Calculated properties

- ordered In0.6Ga0.4As(100) [No. 44], 6.3 Å thick film: PBE0 calculated band gap 1.6 eV
- HfO2 [No. 137]: PBEsol calculated band gap 4.6 eV [observed: HfO2 (monoclinic, P21/c): band gap 5.7 eV]
- ordered Ta0.5Nb0.5WS0.5Se3.5 [No. 6]: r2SCAN+rVV10 calculated band gap 0.0 eV
- SnCuO2 [Cm], sheet, 2 layers: PBE+rVV10L calculated band gap 0.0 eV
- ordered Ga0.6Al0.4P0.8As0.2(100) [No. 44], 3.9 Å thick film: PBE calculated band gap 2.0 eV
- SbOBr [No. 129], 2D slab, 2 ML: PBE+rVV10L calculated band gap 1.6 eV
- In8Te2Se3S3 [P3m1]: HSE06@PBE calculated band gap 0.8 eV
- InBr3 [No. 12], 2D slab, 1L: LDA calculated band gap 2.9 eV
- ordered InSe0.5S0.5 [No. 156], 2D slab, 3 ML: HSE06 calculated band gap 1.7 eV
- InGaAlAs3 [P3m1]: PBE+D3(BJ) calculated band gap 0.2 eV
- ordered Sn0.125Ge0.375Si0.5C [No. 160]: HSE06@PBE calculated band gap 2.1 eV
- Ti2NbCN2(10-10) [No. 164], 5.3 Å thick film: PBEsol calculated band gap 0.0 eV
- Li2AuSn [No. 216]: PBEsol calculated band gap 0.0 eV
- Nb2CN(11-20) [No. 187], 8.9 Å thick film: PBEsol calculated band gap 0.0 eV
- ZnTe, (10-10)-oriented film, ~7 Å thick: PBEsol+D3 calculated band gap 1.9 eV
- cubic SrTiO3 [No. 221]: HSE03 calculated band gap 2.9 eV [observed: band gap 3.2 eV (298 K)]
- MoCrSi2 [No. 4]: r2SCAN calculated band gap 0.0 eV
- ZrSiTe(100) [No. 129], 3.7 Å thick film: HSE06 calculated band gap 0.0 eV
- vacancy-ordered double perovskite Cs2HfCl6: rSCAN calculated band gap 4.6 eV [observed: optical gap 5.6 eV (powder, photoluminescence excitation maximum of the intrinsic 375 nm emission)]
- Nb, (001) film, about 12 Å thick, with Ti for the outermost Nb: PBEsol calculated band gap 0.0 eV
- Rb3BrI2(110) [No. 123], 12.1 Å thick film: HSE06@PBE calculated band gap 4.3 eV
- FeAs2 [Pnnm], (100) surface, 13.1 Å film: r2SCAN+rVV10 calculated band gap 0.0 eV [observed: bulk FeAs2 (Pnnm): band gap 0.22 eV (298 K)]
- ZrTiN2O(010) [No. 9], 8.1 Å thick film: PBEsol calculated band gap 1.7 eV
- ordered Mg0.5Zn0.5Cl2 [No. 12]: PBE0 calculated band gap 6.7 eV